When Re on Al's site in CuAl2 [I4/mcm] is calculated with r2SCAN, the relaxation volume V_rel calculated with a supercell of 192 lattice sites is -4.8 Å^3, the separation between the defect atom and its nearest Al neighbour is 2.50 Å, the off-center displacement of the Re defect atom is 0.32 Å and the net atomic charge of the Re defect atom from Bader analysis is -1.85 e.
We ran LAK with a full core hole on r2SCAN geometries on an O atom (of a hydroxyl; neighbours Zn at 1.91 Å (which has 4 O), Ga at 2.13 Å (5 O), In at 2.31 Å (6 O); H at 0.979 Å; 0.98 Å from the defect) at interstitial H (charge +1; as a hydroxyl; nearest metals Zn at 2.2 Å, In at 2.5 Å, In at 2.6 Å, Ga at 2.6 Å and In at 2.7 Å) in a-InGaZnO4 (remark: such values missed their lab check; a learned potential made the glass) and found that its shift in the O K-edge absorption threshold with respect to the same atom without the defect is 2.17 eV and its O K-edge XAS spectral centroid relative to that of the same atom in the absence of the defect is 0.74 eV.
We ran ωB97M-V/SMD//B3LYP-D4 on the aqueous cleavage of the Si-O bond of SiF2-O in the ring SiF2O(SiH2O)4 (a cluster model of SiO2) by HF with H3O⁺ (3 further explicit waters, etchant at 1 mol/L, its parts already together, associative path) (remark: this method missed its lab check; in ωB97M-V/SMD it lies below a neighboring minimum, so is no barrier from that side) and found that its Gibbs free energy change from the isolated reactants to the second transition state (hydrogen transfer) at 25 °C is 39.1 kJ mol⁻¹ and its Gibbs energy ΔG of the Si–O bond-breaking transition state TS3 at 25 °C referenced to infinitely separated reactants is 44.7 kJ mol⁻¹.
We ran r2SCAN+rVV10 on a surface Al atom (bonded to F and 4 O, and to N of the adsorbate; 1.7 Å below the adsorbate-free surface's top heavy atom) beside intact adsorbed N2H4 on am-Al2O3 with a surface F concentration of 7.2 at./nm² (coverage 0.90 per nm²) (remark: one small patch, and a learned potential made the glass; the surface is metastable, as it has a lower form) and found that its bonded Al–F distance is 1.84 Å, its minimum Al–O bond length is 1.84 Å, its largest bonded Al–O distance is 2.10 Å and its length of the Al-N bond to the adsorbed species is 2.02 Å.
We ran rev-vdW-DF2 on S in place of one Ru atom in the top plane of the stepped Ru(10-15) surface (remark: this method missed its lab check on pure metals) and found that its incorporation energy of S in place of Ru (vs. gaseous H2S less H2 for S, crystalline Ru for the removed atom) is -2.16 eV and its energy change on moving the impurity to this site from an equivalent site 3.9 Å below the surface is -3.89 eV.
When CsCl-type LuRh is calculated with RPBE, the lattice constant a is 3.393 Å. As measured, it has a = 3.334 Å (CsCl type, 298 K).
We ran r2SCAN + defect scattering theory on Fe_Ag in Ag [No. 225] (remark: the functionals differ widely) and found that its residual resistivity per atomic percent in the dilute limit is 1.96 μΩ cm per at.%.
When interstitial O in wurtzite AlN [P63mc] (in the lowest form on its migration path) is calculated with HSE06 (remark: not checked against measurements), the relaxation volume for q = -2, EF at the VBM is 10.9 Å^3 and the relaxation volume for q = -2, EF at the CBM is -3.1 Å^3.
We ran LC-ωPBE-D3(BJ)/SMD//B3LYP-D4 on the cleavage of the In–Sb bond by H3PO4 in water for the In(OH)2(H2O)-SbH2 cluster model of InSb (3 further explicit waters, etchant at 1 mol/L, a path on which the metal first binds the new group) (remark: this method missed its lab check; the change with temperature is unreliable; the metal has fewer neighbors than in many solids, so may react far more easily than its film; the metal may hold too few waters; ωB97M-V's barriers on metals are below measured ones) and found that its log₁₀(k_TST/s⁻¹) per bond (80 °C, [etchant] = 1 M) is -2.0 and its log₁₀(k_TST/s⁻¹) per bond (160 °C, [etchant] = 1 M) is 0.7.
We ran PBEsol on cubic YSn3 and found that its lattice constant a is 4.645 Å. Experimentally, it has a = 4.667 Å (experimental value quoted from Kawashima et al.).
We ran PBE0-D3(BJ) on the gas-phase reaction Ir(acac)(chd) + H2 → IrH(chd) + Hacac (acac: acetylacetonato, chd: 1,3-cyclohexadiene) (remark: not checked against measurements) and found that its molar enthalpy of reaction, Δ_rH_m, at 298 K is 148.1 kJ mol⁻¹ and its ΔS of reaction at T = 298 K and p = 1 bar is 85 J/(mol K).
When Al on Ti's site in amorphous TiSi (mean over sites) is calculated with r2SCAN (remark: not checked against measurements; a learned potential made the glass; some hops end in hardly any well; some hops differ from the host atom's; sites were chosen for an easy hop of the host's atom), the excess activation energy of vacancy-mediated hopping over Ti's own (hop barrier difference less vacancy binding) is -0.62 eV.
When a Cl atom (bonded to Si of the surface) of reacted MoO2Cl2 (split into ClMoO2 (on Ge and Si) and Cl (on Si)) on bare Si0.5Ge0.5(100), with buckled dimers (p(2×2)) (coverage 0.82 per nm²) is calculated with r2SCAN on r2SCAN+rVV10 geometries (remark: one random arrangement of the alloy; other products may be lower), the initial-state Bader charge of Cl (no core hole) is -0.77 e, the Q_Bader of Cl (final state, incl. core-hole charge) is -0.04 e and the increase in the adsorbate's Bader electron population with the core hole (an overestimate of the charge transfer) is 0.20.
We ran RPBE//r2SCAN+rVV10 on the reaction SiH3CH3(g) → SiH2CH3* + H* (dissociative adsorption) at the two atoms of one dimer (bare Ge and bare Ge) on clean Ge(001) 2×1 (2.56 nm² cell) (remark: not checked against measurements) and found that its energy of adsorption before reaction, with negative values for bound states is 0.27 eV and its reaction energy ΔE, separated reactants → product is -0.79 eV.
When Ti-site vacancy in a-Ru50Ti50 (mean over sites) is calculated with r2SCAN (remark: not checked against measurements; a learned potential made the glass; only 1 site gave a value; sites were chosen for an easy hop of the host's atom), the energy barrier for a neighboring Ti atom to hop into the vacancy is 1.02 eV.
When Sb_Zr in monoclinic ZrO2 (charge 0, spin 1/2, about C1 symmetry, nucleus: O with 3 Zr at 2.11 to 2.22 Å, 2.55 Å from the atom with the most spin) is calculated with PBEsol on HSE06 geometries (remark: this charge is never the stable one; the sign means little, as η is near 1), the CQ(¹⁷O) is 0.48 MHz.